Computed values

With PBE+D3(BJ), we obtain for Hf$_{3}$SnSe$_{8}$ (P-3m1, trigonal) (-0.8% biaxial strain parallel to (0001)) an electronic density of states near the Fermi level (within about 0.4 eV) of 0.168 states/eV per atom, a strain energy E$_{s}$ of 1.192 meV per atom and an average in-plane stress (tensile positive) of -0.949 GPa.
In experiments on LaMg (Pm-3m), the volume is 31.05 Å³/atom (diffraction). Calculations on B2 LaMg with r2SCAN meta-GGA yield a cell volume per atom of 31.3 Å^3/atom.
With MACE-MPA-0 (machine-learned potential), we obtain for HfMg$_{2}$ (Fd-3m, cubic) an isotropic aggregate V$_{P}$ of 4.612 km s⁻¹, a S-wave velocity of the polycrystalline material of 2.543 km s⁻¹ and a Debye temperature from elastic constants of 303.6 K.
Calculations on Al$_{3}$PAs$_{2}$ (Imm2, orthorhombic) with DFT (PBEsol) yield a D$_{calc}$ of 3.283 g/cm3, a ⟨d$_{NN}$⟩ of 2.401 Å, a cell length a of 3.968 Å, a length of lattice vector b of 11.90 Å, a c lattice constant of 5.608 Å and a ⟨d$_{NN}$⟩ (Al site, 4-fold coordination) of 2.430 Å.
Calculations on Li$_{2}$InFeO$_{4}$ (I-4m2, tetragonal) with DFT-LDA yield a formation energy of -1.88 eV per atom.
With MACE-MPA-0 (machine-learned potential), we obtain for Zn$_{2}$SiGeN$_{4}$ (Pc, monoclinic) a cell volume per atom of 11.2 Å^3/atom.
With DFT (PBE), we obtain for B8 aluminum phosphide (+1% biaxial strain parallel to (0001), zero out-of-plane strain) a lowest optical phonon frequency at Γ (imaginary shown as negative) of 171.8 cm^-1.
With r2SCAN meta-GGA, we obtain for a 2D sheet of HfSTe a theoretical E$_{g}$^dir of 1.063 eV.